r2SCAN meta-GGA run on NaInS2 in No. 164 finished: lattice thermal conductivity (κ_xx + κ_yy + κ_zz)/3 at 300 K = 3.338 W/(m·K), lattice thermal conductivity perpendicular to the c axis at 300 K = 3.870 W/(m·K), c-axis lattice thermal conductivity at 300 K = 2.275 W/(m·K), average lattice thermal conductivity of the isotopically pure crystal at 300 K = 3.342 W/(m·K)
DFT (PBEsol) run on ordered Mg0.25Hg0.375Zn0.375Se in No. 156 (remark: doubtful) finished: lattice thermal conductivity (κ_xx + κ_yy + κ_zz)/3 at 300 K = 1.419 W/(m·K), c-axis lattice thermal conductivity at 300 K = 0.580 W/(m·K), average lattice thermal conductivity of the isotopically pure crystal at 300 K = 1.452 W/(m·K)
PET-MAD-S 1.6 (machine-learned potential) run on SrMg2AsBi in No. 156 finished: lattice thermal conductivity (κ_xx + κ_yy + κ_zz)/3 at 300 K = 2.954 W/(m·K), lattice thermal conductivity perpendicular to the c axis at 300 K = 3.110 W/(m·K), c-axis lattice thermal conductivity at 300 K = 2.642 W/(m·K), average lattice thermal conductivity of the isotopically pure crystal at 300 K = 2.968 W/(m·K)
PET-OMAD-S+D3(BJ) (machine-learned potential) run on chalcopyrite CuBSe2, [001] axis strained uniaxially by -4.5% finished: lattice thermal conductivity (κ_xx + κ_yy + κ_zz)/3 at 300 K = 7.031 W/(m·K), lattice thermal conductivity perpendicular to the c axis at 300 K = 7.007 W/(m·K), c-axis lattice thermal conductivity at 300 K = 7.078 W/(m·K), average lattice thermal conductivity of the isotopically pure crystal at 300 K = 7.413 W/(m·K)
PET-OMat-S (machine-learned potential) run on MgAgAs-type LuNiSb finished: lattice thermal conductivity (κ_xx + κ_yy + κ_zz)/3 at 300 K = 10.75 W/(m·K), average lattice thermal conductivity of the isotopically pure crystal at 300 K = 10.94 W/(m·K) [experimental value: thermal conductivity = 5.9 W/(m K) (polycrystal, 300 K, less the electrons' part, laser flash)]
r2SCAN meta-GGA run on HfGe3Si2N8 in No. 160 (remark: doubtful) finished: lattice thermal conductivity (κ_xx + κ_yy + κ_zz)/3 at 300 K = 10.62 W/(m·K), c-axis lattice thermal conductivity at 300 K = 9.906 W/(m·K), average lattice thermal conductivity of the isotopically pure crystal at 300 K = 10.78 W/(m·K)
r2SCAN meta-GGA run on Mg2ZnO3 in No. 129, [100] axis strained uniaxially by -1.5% finished: lattice thermal conductivity (κ_xx + κ_yy + κ_zz)/3 at 300 K = 16.40 W/(m·K), lattice thermal conductivity perpendicular to the c axis at 300 K = 18.47 W/(m·K), c-axis lattice thermal conductivity at 300 K = 12.27 W/(m·K), average lattice thermal conductivity of the isotopically pure crystal at 300 K = 16.92 W/(m·K)
PET-OMAD-S (machine-learned potential) run on rhombohedral Al4C3, [11-20] axis strained uniaxially by +2.4% finished: lattice thermal conductivity (κ_xx + κ_yy + κ_zz)/3 at 300 K = 18.07 W/(m·K), lattice thermal conductivity perpendicular to the c axis at 300 K = 19.18 W/(m·K), c-axis lattice thermal conductivity at 300 K = 15.84 W/(m·K), average lattice thermal conductivity of the isotopically pure crystal at 300 K = 18.11 W/(m·K)